Simulation summary

Q: What does RPBE give for Sr2YNbO6 (P21/c)?
A: The theoretical least direct gap is 3.34 eV.
In experiments on it, the band gap is 3.9 eV (powder, diffuse reflectance).

Task: estimate the revPBE result for half-Heusler SnPdHf.
Answer: theoretical least direct gap 1.28 eV

Task: estimate the HSE06 result for corundum-type Nb2Co4O9.
Answer: theoretical least direct gap 3.42 eV

Task: estimate the RPBE result for orthorhombic VMg2BiO6 (Pnma, No. 62).
Answer: theoretical least direct gap 3.30 eV